Calculated properties

Calculations on B2 ruthenium monoaluminide (No. 221) with LDA yield a density of states within about 0.4 eV of the Fermi energy of 0.764 states/eV per atom. With r²SCAN, we obtain for the (110) surface of TaNbSi (Fmmm) (6.6 Å film) a surface formation energy of 2.57 J m-2. Calculations on the (001) surface of Hf5CN4 (I4/mmm) (11.3 Å film) with HSE06 (remark: doubtful: it includes the strain energy of another functional's geometry) yield a surface formation energy of 1.72 J m-2. Calculations on the (1 1 0) surface plane of ScAuZnIn (No. 216) (7.0 Å film) with PBEsol yield a calculated energy band gap of 0.00 eV. Calculations on Cu2O (Pn-3m) with rigid-ion Morse (force field) yield an average volume per atom of 13.0 Å³ per atom. Experiment gives it a volume of 12.97 Å³/atom (diffraction). Calculations on neutral Ga on the Sc site (Ga(Sc)) in ScHf2Ga9 (No. 123) (48-atom cell, from the pure elements) with MACE-MPA-0 (machine-learned potential) yield an energy of formation of 2.76 eV. Calculations on the (1 0 0) surface plane of Ba2CdSb2 (No. 36) (7.3 Å film) with PBEsol yield an electron affinity of 3.26 eV. Calculations on the (0 1 0) surface plane of Ca2AuGa (No. 38) (8.2 Å film) with r²SCAN yield a WF of 3.06 eV. Calculations on a neutral I vacancy (V(I)) (site 1 of 2) in NbOBrI2 (No. 5) (30-atom cell, from the pure elements) with r²SCAN+D3(BJ)-ATM (remark: doubtful: it includes the strain energy of another functional's geometry) yield an energy of formation of 1.72 eV. Calculations on a Sb dopant on a Ta site (Sb(Ta)) in trirutile Ta2VO6 (1 in 8) with r²SCAN (remark: not the ground state) yield a calculated widest gap in the density of states around E_F of 0.448 eV and a calculated highest occupied to lowest unoccupied eigenvalue gap of 0.000 eV. With PET-OMat-S (machine-learned potential), we obtain for Ti2ZnAl (No. 123) an isotropic shear modulus μ (Hill approximation) of 52.43 GPa, a VRH-averaged elastic modulus E of 134.9 GPa, a C11 of 149.0 GPa, a C12 of 78.43 GPa, a C13 of 87.15 GPa and a C33 of 146.7 GPa. Calculations on the (1 0 0) surface plane of SrRh2Bi2 (No. 11) (9.6 Å film) with r²SCAN yield a WF of 3.81 eV. With HSE06, we obtain for Ti4SnPN2 (No. 187) a density of states within about 0.2 eV of the Fermi energy of 0.424 states/eV per atom. With PBEsol, we obtain for the (11-20) surface plane of LaCoPoO6 (No. 149) (10.4 Å film) a calculated energy band gap of 0.20 eV. With HSE12s, we obtain for a sheet of Pt2Se3Te (Pm) (2 layers) (remark: doubtful: this k-mesh is coarse for a metal) an ionization energy of 4.60 eV. Calculations on a neutral interstitial O atom (O(i)) in Zr2SnPtSe8 (No. 156) (36-atom cell) with rVV10 yield a density of states within about 0.4 eV of the Fermi energy of 0.165 states/eV per atom. With HSE06, we obtain for MgZnAl4O8 (No. 160) a calculated widest gap in the density of states around E_F of 5.302 eV and a calculated highest occupied to lowest unoccupied eigenvalue gap of 5.302 eV. Calculations on a Cd dopant on an In site (Cd(In)) (site 2 of 4) in AuInSn (No. 8) (1 in 12) with r²SCAN yield a substitution energy E_sub of 0.04 eV. Calculations on a neutral interstitial O atom (O(i)) in BaMg2Sb2 (No. 15) (40-atom cell) with HSE06 yield a calculated widest gap in the density of states around E_F of 1.475 eV and a calculated highest occupied to lowest unoccupied eigenvalue gap of 1.475 eV. With GAM, we obtain for the (1 1 0) surface plane of aluminium monoxycarbide (No. 122) (9.4 Å film) an electron affinity of 3.68 eV. With PBE0, we obtain for an Au dopant on a Pd site (Au(Pd)) in SrPdF5 (No. 15) (25% Au) (remark: doubtful: a missing or small moment may come from starting with too little spin, or none) a total magnetic moment per cell of 1 μ_B and a maximum local spin moment of 0.641 μ_B. Calculations on the (001) surface of Sr7Ca3 (P-1) (10.2 Å film) with PBEsol yield a WF of 2.71 eV. With HISS, we obtain for scandium monogermanide (No. 62) a density of states within about 0.4 eV of the Fermi energy of 0.339 states/eV per atom. Calculations on MgAl2SnAs4 (No. 121) with HSE06 yield an isotropic shear modulus μ (Hill approximation) of 33.59 GPa, a VRH-averaged elastic modulus E of 85.95 GPa, a C11 of 94.16 GPa, a C12 of 50.22 GPa, a C13 of 49.79 GPa and a C33 of 96.03 GPa. With PBEsol, we obtain for the (100) surface of Pd2Au2Bi (P4/mbm) (3.6 Å film) a calculated energy band gap of 0.00 eV. Calculations on Rh2Ni3 (No. 71) with PBEsol yield a longitudinal wave velocity of the polycrystalline aggregate of 5.730 km/s, an isotropic aggregate V_S of 3.063 km/s and a Debye temperature (elastic) of 448.4 K. With PBEsol+SOC, we obtain for the (11-20) surface of LiDySe2 (R-3m) (4.0 Å film) (remark: doubtful: the gap is so narrow that the bands may be crossed or inverted) a calculated energy band gap of 0.05 eV. With HISS, we obtain for an isolated sheet of CaS2O6 a calculated widest gap in the density of states around E_F of 8.226 eV and a calculated highest occupied to lowest unoccupied eigenvalue gap of 8.226 eV. Calculations on the (1 1 0) surface plane of Ta4NbW (No. 123) (9.2 Å film) with r²SCAN+SOC yield a surface formation energy of 2.62 J m-2. With PBEsol, we obtain for CsNa2CuS2 (I4/mmm) an average volume per atom of 27.3 Å³ per atom. Calculations on a thin film exposing the (110) face of ZrAuZn2 (about 9 Å thick) with r²SCAN (remark: doubtful) yield a density of states within about 0.2 eV of the Fermi energy of 0.450 states/eV per atom. Calculations on a P dopant on an O site (P(O)) in Ba2PtInO6 (No. 225) (1 in 24) with MACE-MPA-0 (machine-learned potential) yield a substitution energy E_sub of 4.65 eV.